First-principles data

When kyanite-type Al2GeO5 (P-1) is calculated with r2SCAN, the shear modulus G is 114 GPa and the tensile modulus is 281 GPa. When Zr₃Al₃N (Fd3̄m, cubic) (temperature: 300, mass of: Zr, mass: 178.5) is calculated with Boltzmann equation in the hybrid HSE06, with Zr's mass set to 178.5 (remark: without scattering by electrons; metallic, and in good metals electrons carry most of the heat; the lattice part leaves out scattering by electrons, so may be too high), the orientationally averaged κph at T = 300 K from the BTE with HSE06 force constants and an artificial mass for one element is 5.70 W/(m K), the largest eigenvalue of the κl tensor at 300 K (Peierls–Boltzmann equation, HSE06, mass of one species rescaled) is 5.70 W/(m K), the phonon thermal conductivity κph in the lowest-κ direction at 300 K, from the Boltzmann equation with the HSE06 hybrid functional and a modified mass for one element is 5.70 W/(m K), the lattice thermal conductivity anisotropy ratio κ_max/κ_min at 300 K (BTE, HSE06, one element's mass changed) is 1.00, the HSE06-BTE mean phonon thermal conductivity κph at 300 K with no isotope disorder and the mass of one element substituted is 5.97 W/(m K) and the a-axis lattice thermal conductivity at 300 K (BTE, HSE06, atomic mass of one element modified) is 5.70 W/(m K). When Zr₃V₄Fe₂ (P1̄, triclinic) is calculated with r2SCAN, the total magnetic moment per atom is 0.0 μB/atom. We ran r²SCAN+rVV10 on BiScTe₃ (R3m, rhombohedral) (remark: without LO-TO splitting) and found that its ω_max(Γ) is 234 cm-1. When AgPd3S4 (P42/m) is calculated with Boltzmann equation in r²SCAN+rVV10 (remark: without scattering by electrons; metallic, and in good metals electrons carry most of the heat; the lattice part leaves out scattering by electrons, so may be too high), the ratio of κL in the most conductive direction to that in the least conductive at 300 K (Boltzmann transport, r²SCAN) is 1.06, the κ_lat along the lowest-conductivity axis (T = 300 K, BTE, r²SCAN) is 10.33 W/(m K) and the mean phonon thermal conductivity κph at 300 K calculated using r2SCAN with van der Waals corrections is 10.74 W/(m K). When K₂Zn₃O₄ (C2/c, monoclinic) is calculated with an optimally tuned hybrid (PBE-based, with a spin-orbit correction), the calculated lowest direct band gap minus fundamental band gap from the optimally tuned hybrid is 0.00 eV. We ran r²SCAN+DMFT at 600 K with a fixed double counting on FeCo₅Al₄ (R3̄m, rhombohedral) (double counting: fixed, bands: r2scan, kelvin: 600) and found that its sensitivity of the electrical resistivity to a factor-of-ten decrease in the assumed scattering rate is 26 %, its DMFT power factor in the paramagnetic state at 600 K is 3.6 μW/(cm K²) and its κel (DMFT, PM phase, T = 600 K) is 7.7 W/(m K). When SrSCl (Cmce, orthorhombic) is calculated with HSE06, the calculated electronic band gap is 3.0 eV. We ran anisotropic Eliashberg theory in r²SCAN on CaF2-type CoSi₂ (spin-orbit: if heavy) and found that its superconducting transition temperature from anisotropic Eliashberg theory in r2SCAN, including any correction for spin-orbit coupling is 0.5 K. We ran DD-r²SCANH with spin-orbit coupling on MgZn₃O₄ (Cm, monoclinic) and found that its calculated electronic band gap is 4.2 eV. Experiment gives Mg0.25Zn0.75O (alloy, wurtzite, P63mc) a band gap of 3.8 eV (film, 300 K, optical absorption). We ran r2SCAN on Mg₂Ti₃O₈ (P6₃mc, hexagonal) and found that its density ρ is 3.77 g/cm³, its signed distance to the hull of all other phases (positive above) is 48 meV atom⁻¹ and its E_coh is 6.30 eV per atom. When NiAsO₃ (P1, triclinic) is calculated with r2SCAN, the density ρ is 5.09 g/cm³, the signed distance to the hull of all other phases (positive above) is 54 meV atom⁻¹ and the E_coh is 4.46 eV per atom. We ran Boltzmann equation in PET-OMat, on a structure that the potential relaxed and DFT didn't on orthorhombic CrVO₄ (temperature: 300, grain: 50) (remark: without scattering by spins) and found that its phononic thermal conductivity κph parallel to the crystallographic b axis at 300 K from the BTE with a machine learning potential (MLP) is 20.43 W/(m K), its c-axis lattice thermal conductivity at 300 K from the Boltzmann transport equation with a machine-learned potential is 22.67 W/(m K) and its orientationally averaged lattice thermal conductivity κ_lat with grain-boundary scattering (d = 50 nm, T = 300 K, ML potential, BTE) is 10.31 W/(m K). We ran r²SCAN+rVV10 on InAlSeS2 (P61) and found that its formation enthalpy is -1.0 eV per atom. We ran Boltzmann equation in r²SCAN, with Ca's mass set to 127.3 on CaZrO3 (R3c) (temperature: 600, mass of: Ca, mass: 127.3) and found that its r2SCAN Boltzmann-transport lattice thermal conductivity κ_lat at 600 K, averaged over x, y and z, with the mass of one element artificially changed is 3.75 W/(m K), its maximum directional κL at 600 K from the r2SCAN phonon Boltzmann transport equation with one element's mass modified is 3.77 W/(m K), its lowest directional κL at 600 K (r2SCAN, phonon BTE, mass of one element altered) is 3.72 W/(m K), its r2SCAN-BTE phonon thermal conductivity anisotropy factor (highest/lowest direction) at 600 K after changing the atomic mass of one element is 1.01, its orientationally averaged lattice thermal conductivity κl at 600 K with monoisotopic elements and mass substitution on one species (Peierls–Boltzmann equation, r2SCAN) is 3.77 W/(m K) and its mean fractional linewidth ⟨Γ/ω⟩ at T = 600 K from the phonon BTE (r2SCAN, one element assigned a different mass) is 5.57 %. We ran r2SCAN on MgIn5S8 (R-3m) and found that its density ρ is 4.38 g/cm³, its signed distance to the hull of all other phases (positive above) is 34 meV atom⁻¹, its E_coh is 3.53 eV per atom and its density of states at the Fermi level is 0.19 per eV per atom.